According to LDA, tetragonal YScPb (space group I4/mmm) (under biaxial strain of -2.25% in the (001) plane, other dimensions fixed) has a theoretical energy band gap of 0.00 eV.
At the PBE level, orthorhombic Ru3Rh2NiAl6 (space group Immm) (+4.5% [001]/[100] shear strain) shows a theoretical energy band gap of 0.00 eV.
At the HSE06@PBE level, tetragonal AlBiO4 (space group I-4) shows a theoretical energy band gap of 3.24 eV.
According to PBEsol+D3(BJ), monoclinic SiGe5N8 (space group Pm) has a theoretical energy band gap of 2.11 eV.
According to LDA, trigonal La2YAl3O9 (space group P-3m1) has a theoretical energy band gap of 3.17 eV.
At the GW (G₀W₀@PBE) level, trigonal InGaP2 (space group P3m1) ((0001) plane strained biaxially by +1.6%) shows a theoretical energy band gap of 1.08 eV. Experimentally, unstrained In0.5Ga0.5P (alloy) has a band gap of 1.99 eV (13 K, direct).
According to LDA, tetragonal Ni5Pd3 (space group I4/mmm) has a theoretical energy band gap of 0.00 eV.
According to PBE0, tetragonal PZT 50/50 (Pb2ZrTiO6) (space group I4mm) has a theoretical energy band gap of 4.08 eV.
According to GW (G₀W₀@PBE), zinc-blende boron phosphide (space group F-43m) has a theoretical energy band gap of 1.93 eV. Experimentally, it has a band gap of 2.0 eV (adamantine, 300 K).
According to HSE06@PBE, trigonal Rb2BaMgP2O8 (space group P-3m1) has a theoretical energy band gap of 7.12 eV.
At the PBEsol level, a two-dimensional crystal of ReMoS4 shows a theoretical energy band gap of 0.33 eV.
At the HSE06@PBE level, monoclinic Na6TaNbO16 (space group C2) shows a theoretical energy band gap of 5.00 eV.
At the PBEsol level, trigonal Al2Cu (space group P-3m1) ((11-20) plane strained biaxially by +4.5%) shows a theoretical energy band gap of 0.00 eV. As measured, unstrained Al2Cu (Al2Cu type, I4/mcm) has a band gap of 0 eV (a metal, no gap).
According to HSE06@PBE, orthorhombic magnesium germanium nitride has a theoretical energy band gap of 4.09 eV. Experiment gives MgGeN2 (Pna21) a band gap of 4.28 eV (film, optical transmittance).
At the rSCAN level, K5NaS3 (space group P-62m) shows a theoretical energy band gap of 1.84 eV.
At the HSE06@PBE level, SnSiO4 (space group P2) (+1.5% uniaxial strain along [010]) shows a theoretical energy band gap of 4.55 eV.
According to r²SCAN+D4, gray antimony (Sb) ((0001) plane strained biaxially by +0.5%) has a theoretical energy band gap of 0.00 eV. In the lab, unstrained Sb (amorphous) shows a band gap of 0.1 eV.
At the PBE level, PdAu4Cu3Sn4 (space group C2/m) (-0.8% uniaxial strain along [010]) shows a theoretical energy band gap of 0.00 eV.
At the revTPSS level, orthorhombic MoAl (space group Cmmm) shows a theoretical energy band gap of 0.00 eV.
According to HSE06@PBE, Cd3S2Se (space group C2/m) (-1.2% biaxial strain in the (001) plane) has a theoretical energy band gap of 0.63 eV.
At the GFN1-xTB (tight binding) level, trigonal W2SSe3 (space group P3m1) (under uniaxial strain of +1.5% in the [1-100] direction, other dimensions fixed) shows a theoretical energy band gap of 1.42 eV.
At the HSE06 level, cubic calcium fluoride (CaF2) (space group Fm-3m) shows a theoretical energy band gap of 9.43 eV. In the lab, CaF2 (Fm-3m) shows a band gap of 12.1 eV.
According to HSE06, In4PAs3 (space group P-43m) has a theoretical energy band gap of 0.43 eV.
At the PBE+D3(BJ) level, trigonal Cu2AsBr (space group P3m1) (+1.5% axial strain in the [11-20] direction) shows a theoretical energy band gap of 0.00 eV.